First-principles data

r2SCAN meta-GGA gives Nb<sub>3</sub>Ti<sub>5</sub>C<sub>2</sub>N<sub>6</sub> in Pm a cell length a of 5.316 Å, a b lattice parameter of 3.051 Å and a c-axis length of 10.14 Å.
r2SCAN meta-GGA predicts that Hg<sub>11</sub>GaMg<sub>4</sub>Te<sub>16</sub> in I-42m has a cell length a of 13.07 Å and a c-axis length of 13.09 Å.
r2SCAN meta-GGA gives Se<sub>I</sub> in ordered Rb<sub>0.5</sub>K<sub>0.5</sub>Br<sub>0.5</sub>I<sub>0.5</sub> in P4/mmm (1 in 8) a cell length a of 4.935 Å, a c-axis length of 7.079 Å, a mean dopant–neighbour distance over the 6 closest atoms of 3.434 Å and a relative variation of the volume per atom of -1.024 %.
GGA-PBEsol gives Co3Ga in Pm-3m a cell length a of 3.534 Å, a ρ of 9.274 g/cm3, a nearest-neighbor distance averaged over all atoms of 2.499 Å and an average distance from Co to its 12 nearest neighbors of 2.499 Å.
r2SCAN meta-GGA gives As<sub>Se</sub> (next to 4 Zn) in ordered Cd<sub>0.5</sub>Zn<sub>0.5</sub>S<sub>0.25</sub>Se<sub>0.75</sub> in P3m1 (1 in 12) a cell length a of 4.099 Å, a c-axis length of 13.66 Å, a mean dopant–neighbour distance over the 4 closest atoms of 2.445 Å and a relative variation of the volume per atom of -0.074 %.
r2SCAN meta-GGA gives IrTa in Pmma a cell length a of 13.79 Å, a b lattice parameter of 2.858 Å, a c-axis length of 4.825 Å, a ρ of 19.55 g/cm3, a nearest-neighbor distance averaged over all atoms of 2.765 Å and a min. internuclear distance of 2.753 Å. In experiments on IrTa (Pmma), a = 13.661, b = 2.83, c = 4.803 Å (diffraction, on the paper's own axes).
HSE06 hybrid DFT predicts that Ru<sub>W</sub> in scheelite-type WBaO<sub>4</sub> (1 in 8) has a cell length a of 5.646 Å, a c-axis length of 12.76 Å, a mean dopant–neighbour distance over the 4 closest atoms of 1.758 Å and a relative variation of the volume per atom of -0.114 %.
r2SCAN meta-GGA predicts that P<sub>N</sub> (7-fold site) in Sr<sub>3</sub>Li<sub>4</sub>Si<sub>2</sub>N<sub>6</sub> in C2/m (1 in 18) has a cell length a of 6.201 Å, a b lattice parameter of 9.771 Å, a c-axis length of 6.298 Å, an average distance from the dopant site to its nearest neighbor of 2.183 Å and a relative variation of the volume per atom of 4.399 %.
r2SCAN meta-GGA gives Bi substituting for Sn in CoB2SnO6 in R-3 (1 in 4) a cell length a of 4.747 Å, a c-axis length of 15.16 Å, a mean dopant–neighbour distance over the 6 closest atoms of 2.325 Å and a relative variation of the volume per atom of 2.691 %.
r2SCAN meta-GGA gives Al<sub>Sn</sub> in ordered Sn<sub>0.25</sub>Ge<sub>0.75</sub> in R-3m (1 in 8) a cell length a of 4.146 Å, a c-axis length of 41.04 Å, a mean dopant–neighbour distance over the 4 closest atoms of 2.516 Å and a relative variation of the volume per atom of -1.488 %.
r2SCAN meta-GGA gives CuAg<sub>2</sub>Mg<sub>4</sub> in R-3m a cell length a of 4.578 Å and a c-axis length of 21.98 Å.
GGA-PBEsol gives a (010) film of MgZrNi2 (about 10 Å thick (on the ordered crystal's own axes)) a cell length a of 3.922 Å, a b lattice parameter of 9.432 Å, a nearest-neighbor distance averaged over all atoms of 2.494 Å and a geometric thickness (center to center of the outermost atoms) of 8.435 Å.
r2SCAN+D3(BJ) gives PoI4 in P-1 a cell length a of 7.428 Å, a b lattice parameter of 8.082 Å and a c-axis length of 8.089 Å.
r2SCAN meta-GGA predicts that Bi<sub>Si</sub> in Ba<sub>3</sub>SiO<sub>5</sub> in P-43m (1 in 4) has a cell length a of 5.573 Å, a mean dopant–neighbour distance over the 4 closest atoms of 2.094 Å and a relative variation of the volume per atom of 4.690 %.
r2SCAN meta-GGA gives Si<sub>Ga</sub> (4-fold site) in Ga<sub>2</sub>Rh<sub>2</sub>Sr in Cmme (1 in 12) a cell length a of 6.167 Å, a b lattice parameter of 6.168 Å, a c-axis length of 9.940 Å, a mean dopant–neighbour distance over the 4 closest atoms of 2.362 Å and a relative variation of the volume per atom of -0.451 %.
GGA-PBEsol predicts that Ni substituting for Cu in RuCo5Cu2 in P-6m2 (12.5% Ni) has a cell length a of 2.507 Å, a c-axis length of 16.32 Å, a mean dopant–neighbour distance over the 12 closest atoms of 2.525 Å and a relative variation of the volume per atom of -0.374 %.
r2SCAN meta-GGA predicts that Au2Cu3 in Immm has a cell length a of 2.772 Å, a b lattice parameter of 3.431 Å, a c-axis length of 14.77 Å, a ρ of 13.82 g/cm3, a nearest-neighbor distance averaged over all atoms of 2.566 Å and a min. internuclear distance of 2.488 Å.
r2SCAN meta-GGA predicts that Sc substituting for Mo in WC-type MoN in P-6m2 (5.56% Sc) has a cell length a of 2.870 Å, a c-axis length of 2.836 Å, a mean dopant–neighbour distance over the 6 closest atoms of 2.211 Å and a relative variation of the volume per atom of 0.374 %.
r2SCAN meta-GGA gives Co<sub>Sn</sub> in SnTi<sub>2</sub> in P6<sub>3</sub>/mmc (1 in 12) a cell length a of 4.699 Å, a c-axis length of 5.630 Å, a mean dopant–neighbour distance over the 11 closest atoms of 2.768 Å and a relative variation of the volume per atom of -1.097 %.
GGA-PBEsol predicts that D022 Pt<sub>3</sub>V in I4/mmm has a cell length a of 3.837 Å, a c-axis length of 7.802 Å, a ρ of 18.39 g/cm3, a nearest-neighbor distance averaged over all atoms of 2.713 Å and a min. internuclear distance of 2.713 Å. As measured, it has a = 3.86 Å (TiAl3 type (DO22)).
r2SCAN meta-GGA gives Mn<sub>Cu</sub> in Ti<sub>2</sub>GaCuO<sub>6</sub> in R3 (1 in 4) a cell length a of 5.080 Å, a c-axis length of 13.75 Å, a mean dopant–neighbour distance over the 3 closest atoms of 2.066 Å and a relative variation of the volume per atom of 0.651 %.
GGA-PBEsol gives Nb<sub>Co</sub> in Co<sub>3</sub>V in Pm-3m (8.33% Nb) a cell length a of 3.529 Å, a mean dopant–neighbour distance over the 12 closest atoms of 2.576 Å and a relative variation of the volume per atom of 5.554 %.
rVV10 predicts that Ti substituting for Mn in MnTe2 in P-3m1 (1 in 9) has a cell length a of 3.891 Å, a c-axis length of 6.180 Å, a mean dopant–neighbour distance over the 6 closest atoms of 2.780 Å and a relative variation of the volume per atom of 0.942 %.
r2SCAN meta-GGA predicts that Mo3S3Br in R-3 has a cell length a of 9.616 Å and a c-axis length of 10.45 Å. In the lab, Mo3S3Br (R-3) shows a = 9.55, c = 10.36 Å.